{"formula": "monoclinic Na2LiCoF6", "sg": "P2_1/c, monoclinic", "xc": "r2SCAN", "largest on-site spin moment [Bohr magnetons]": 3.240}
{"formula": "monoclinic MnSbO3F", "sg": "P2_1/c, monoclinic", "xc": "r2SCAN", "largest on-site spin moment [Bohr magnetons]": 4.500}
{"formula": "tetragonal Rb2Co4Zn2O7", "sg": "P4_2/mnm, tetragonal", "xc": "r2SCAN", "largest on-site spin moment [Bohr magnetons]": 2.560}
{"formula": "rhombohedral CaCo4O8", "sg": "R-3m, rhombohedral", "case": "+2% uniaxial strain along [0001], other dimensions held", "xc": "PBEsol", "largest on-site spin moment [Bohr magnetons]": 0.418, "strain energy [meV per atom]": 1.525, "uniaxial tensile stress (negative in compression) [GPa]": 2.190}
{"formula": "orthorhombic Mn2RuO4", "sg": "Cmce, orthorhombic", "xc": "r2SCAN", "largest on-site spin moment [Bohr magnetons]": 4.490}
{"formula": "TiV3O8", "sg": "Pmm2", "xc": "PW91", "largest on-site spin moment [Bohr magnetons]": 1.023}
{"formula": "trigonal SrMn2P2O8", "sg": "P-3, trigonal", "xc": "PBE+U", "largest on-site spin moment [Bohr magnetons]": 4.610}
{"formula": "rhombohedral AgCrSe2 (silver chromium diselenide)", "sg": "R3m, rhombohedral", "case": "spins alternating (0001) planes", "xc": "HSE03", "largest on-site spin moment [Bohr magnetons]": 3.124, "experimental value": "AgCrSe2 (layered R3m, ordered Ag): ordered moment 2.58 μB (for Cr, 1.5 K, neutron powder diffraction)"}
{"formula": "trigonal AuCrS2", "sg": "P-3m1, trigonal", "xc": "r2SCAN+rVV10", "largest on-site spin moment [Bohr magnetons]": 3.109}
{"formula": "rutile NiF2", "sg": "P42/mnm", "xc": "WC", "remark": "not the ground state", "largest on-site spin moment [Bohr magnetons]": 1.705, "experimental value": "ordered moment 1.96 μB (rutile with small orthorhombic distortion below TN, single crystal, for Ni, 10 K, high-energy nonresonant magnetic x-ray diffraction)"}
{"formula": "hexagonal WTi2ReS8", "sg": "P-6m2, hexagonal", "case": "+0.8% biaxial strain in the (0001) plane", "xc": "PBE", "largest on-site spin moment [Bohr magnetons]": 0.316}
{"formula": "hexagonal YMn3Si2", "sg": "P6/mmm, hexagonal", "xc": "PBE", "largest on-site spin moment [Bohr magnetons]": 1.930}
{"formula": "orthorhombic V2Se5", "sg": "Cmmm, orthorhombic", "xc": "PBEsol", "largest on-site spin moment [Bohr magnetons]": 0.643, "structural energy difference relative to the I4/mmm form [meV per atom]": -130.3}
{"formula": "monoclinic TlNiTi3O8", "sg": "Cm, monoclinic", "xc": "PBE+U", "largest on-site spin moment [Bohr magnetons]": 1.760}
{"formula": "monoclinic Na2Zr2MnF14", "sg": "C2/m, monoclinic", "xc": "PBE+U", "largest on-site spin moment [Bohr magnetons]": 3.470}
{"formula": "Ni-diopside (CaNiSi2O6)", "case": "+2% uniaxial strain along [001], other dimensions held", "xc": "PBE+U", "largest on-site spin moment [Bohr magnetons]": 1.766}
{"formula": "monoclinic MgMnS2", "sg": "Cm, monoclinic", "xc": "PBE", "remark": "not the ground state", "largest on-site spin moment [Bohr magnetons]": 4.308}
{"formula": "Fe2Se3O9", "sg": "P63/m", "xc": "PBE+U", "largest on-site spin moment [Bohr magnetons]": 4.300}
{"formula": "tetragonal Pb2TiTaO6", "sg": "P4/mmm, tetragonal", "xc": "PBE", "remark": "doubtful", "largest on-site spin moment [Bohr magnetons]": 0.355}
{"formula": "tetragonal YCoF6", "sg": "P4_2/mcm, tetragonal", "xc": "r2SCAN", "largest on-site spin moment [Bohr magnetons]": 3.250}
{"formula": "Eu3La3Ga2O10", "sg": "Fmm2", "xc": "r2SCAN", "largest on-site spin moment [Bohr magnetons]": 6.622}
{"formula": "orthorhombic VTaO4", "sg": "Cmc2_1, orthorhombic", "xc": "r2SCANh", "remark": "not the ground state", "largest on-site spin moment [Bohr magnetons]": 1.581}
{"formula": "monoclinic HfNbV2O8", "sg": "C2/m, monoclinic", "case": "spins ferromagnetic", "xc": "PBE", "largest on-site spin moment [Bohr magnetons]": 1.428}
{"formula": "Sr3NiTa2O9", "sg": "P-3m1", "xc": "r2SCAN", "largest on-site spin moment [Bohr magnetons]": 1.700}